First-principles data

Task: estimate the GGA-PBEsol result for MgCd2ZnTe2S2 in P1, #1.
Answer: volume 27 Å³ per atom

Experimentally, ZrO2 (P42/nmc) has a volume of 11.16 Å³/atom (diffraction).
Task: estimate the SevenNet-0 (machine-learned potential) result for ZrO2 in P4_2/nmc, #137.
Answer: volume 12 Å³ per atom

Q: What does r²SCAN give for HfTiV2O8 in P1, #1?
A: The volume is 10 Å³ per atom.

Q: What does PET-OMAD-S (machine-learned potential) give for BaAgO2 in Cmcm, #63?
A: The volume is 18 Å³ per atom.

Q: What does GGA-PBEsol give for InAlO3 in C2/m, #12?
A: The volume is 12 Å³ per atom.

Task: estimate the PET-OMat-S (machine-learned potential) result for ordered Hf0.25Ti0.75 in Imm2, #44.
Answer: volume 19 Å³ per atom

Task: estimate the MACE-MPA-0 (machine-learned potential) result for ScAl3O6 in R3, #146.
Answer: volume 9 Å³ per atom

In experiments on InBi (P4/nmm), the volume is 29.88 Å³/atom (diffraction).
Task: estimate the DFT-LDA result for InBi in P4/nmm, #129.
Answer: volume 29 Å³ per atom

Q: What does GGA-PBE give for MnPdNiAl in P4mm, #99?
A: The volume is 14 Å³ per atom.

In experiments on CdS (P63mc), the volume is 25.12 Å³/atom (diffraction).
Task: estimate the MACE-MPA-0 (machine-learned potential) result for hexagonal CdS.
Answer: volume 26 Å³ per atom

Q: What does GGA-PBEsol give for Fe4Ni in C2/m, #12?
A: The volume is 11 Å³ per atom.

Q: What does PBE+D3(BJ) give for Bi2Te2Se in R-3m, #166?
A: The volume is 32 Å³ per atom.

Q: What does GGA-PBEsol give for In2BAs3 in P3m1, #156?
A: The volume is 23 Å³ per atom.

Task: estimate the GGA-PBEsol result for ordered Cd0.75Hg0.25Te in P-43m, #215.
Answer: volume 35 Å³ per atom

Q: What does r²SCAN+D3(BJ)-ATM give for Ga4Te2SeS in Cm, #8?
A: The volume is 27 Å³ per atom.

Experiment gives SnSe2 (P-3m1) a volume of 25.64 Å³/atom (diffraction).
Q: What does rev-vdW-DF2 give for 1T-SnSe2 in P-3m1, #164?
A: The volume is 26 Å³ per atom.

Task: estimate the PET-OMat-S (machine-learned potential) result for PtSi4 in P4/nbm, #125.
Answer: volume 15 Å³ per atom

Task: estimate the r²SCAN result for Ga2PN in C2/m, #12.
Answer: volume 16 Å³ per atom

Q: What does PET-OMat-S (machine-learned potential) give for RbKPtCl6 in F-43m, #216?
A: The volume is 29 Å³ per atom.

Q: What does GGA-PBE give for TiPtSiGe in Pmn21?
A: The volume is 16 Å³ per atom.

Q: What does GGA-PBEsol give for Ta3Nb3C2N in P3?
A: The volume is 13 Å³ per atom.

When MoTe2 (P63/mmc) is measured, the volume is 24.96 Å³/atom (diffraction).
Task: estimate the PBE+D3(BJ) result for β-MoTe2.
Answer: volume 24 Å³ per atom

Task: estimate the GGA-PBEsol result for Ti2HgSn in Pmmm.
Answer: volume 18 Å³ per atom

Task: estimate the rev-vdW-DF2 result for NbMoWReS8 in Pmm2, #25.
Answer: volume 18 Å³ per atom